| Compound | Space group | Case | Theory | Remark | Result | experiment |
|---|---|---|---|---|---|---|
| tetragonal NaCuSnN2 | P-4m2 | - | PBE | - | formation energy 0.48 eV/atom | - |
| orthorhombic AuCoSe2 | Amm2 | - | PBE | - | magnetic moment 0.51 μB/atom | - |
| Ge3Si5C4 | P3m1 | - | PBE | - | formation energy 0.76 eV/atom | - |
| CsVBr3 | P63/mmc | +4.5% biaxial strain in the (10-10) plane | r2SCAN | not the ground state; without LO-TO splitting | highest zone-center phonon 255 cm-1 | - |
| orthorhombic BiSbSe3 | Pnma | under uniaxial strain of -2% in the [010] direction | PET-OMat-S+D3(BJ) (machine-learned potential) | - | volume 26.6 Å³/atom | - |
| tetragonal ScPdC2 | P4/nmm | - | PET-OMat-S (machine-learned potential) | without LO-TO splitting | highest zone-center phonon 1386 cm-1 | - |
| SrCeO3 | P3m1 | -2% biaxial strain in the (0001) plane | MACE-MPA-0 (machine-learned potential) | - | energy relative to the unstrained cell 7.714 meV/atom; mean in-plane stress, positive in tension -4.016 GPa | - |
| hexagonal Sb2SC | P63/mmc | - | MACE-MPA-0 (machine-learned potential) | - | formation energy 0.74 eV/atom | - |
| hexagonal NbC | P63/mmc | - | PBE | - | volume 11.3 Å³/atom | NbC (Fm-3m): volume = 11.16 Å³/atom (diffraction) |
| antiperovskite Mn3PdN | - | - | r2SCAN | not the ground state | density of states within about 0.2 eV of the Fermi level 0.629 states/eV per atom; spin polarisation near the Fermi level -67.01 %; largest spin moment on one atom 3.703 μB | - |
| tetragonal Ba2MoWO8 | I-4 | - | PBE | - | lattice constant a 5.668 Å; lattice constant c 12.87 Å; density 5.482 g/cm³; mean distance to the nearest neighbour 1.953 Å | - |
| monoclinic HfO2 | P21/c | - | MACE-MPA-0+D3(BJ) (machine-learned potential) | - | bulk modulus 194 GPa | bulk modulus = 195 GPa (X-ray diffraction under pressure) |
| tetragonal MgZn3O4 | I-42m | -1.5% biaxial strain parallel to (100) | PBE | - | volume 12.2 Å³/atom | - |
| SiGe | P-3m1 | +2.4% biaxial strain in the (11-20) plane, other dimensions held | PET-OMat-S (machine-learned potential) | - | energy relative to the unstrained cell 13.73 meV/atom; mean in-plane stress, positive in tension 3.926 GPa | - |
| rhombohedral Zn2PI | R3m | P = 0.5 GPa | revPBE | - | calculated smallest direct gap 1.022 eV | - |
| alpha-Si3N4 | - | -1.5% biaxial strain parallel to (0001) | PBE | - | mean in-plane stress, positive in tension -7.215 GPa | - |
| cubic GeS | Fm-3m | - | LDA | - | energy relative to the Pnma structure 14.61 meV/atom; shear modulus (Hill average) 58.58 GPa; Young's modulus (Hill average) 139.7 GPa; Poisson's ratio (Hill average) 0.192; longitudinal speed of sound in a polycrystal 5.721 km/s; transverse speed of sound in a polycrystal 3.531 km/s | - |
| tetragonal V9Ge2Si | P-4m2 | - | PBE | - | largest spin moment on one atom 0.000 μB | - |
| trigonal Cs2PtC2 | P-3m1 | - | PBE | doubtful | hole mass (harmonic mean over directions) 0.382 m_e | - |
| MnP-type FeAs | - | +1.2% shear, axes [001] and [100] | PBE | - | largest spin moment on one atom 1.151 μB; energy relative to the unstrained cell 0.639 meV/atom; shear stress 1.257 GPa | unstrained FeAs (orthorhombic MnP-type, Pnma): ordered moment = 0.5 μB (powder, for Fe, 12 K, neutron diffraction) |
| Pb2GeSiO8 | P-4m2 | - | revPBE+D3(BJ) | - | calculated smallest direct gap 0.678 eV | - |
| orthorhombic NbWMo2S8 | Pmm2 | - | vdW-DF-C09 | - | density of states within about 0.4 eV of the Fermi level 0.243 states/eV per atom | - |
| orthorhombic ZrVSiGe | Pmm2 | +1.2% biaxial strain parallel to (001) | vdW-DF-cx | - | calculated band gap 0.00 eV | - |
| tetragonal KCuNbN2 | P-4m2 | - | revTPSS | - | density of states within about 0.2 eV of the Fermi level 0.524 states/eV per atom | - |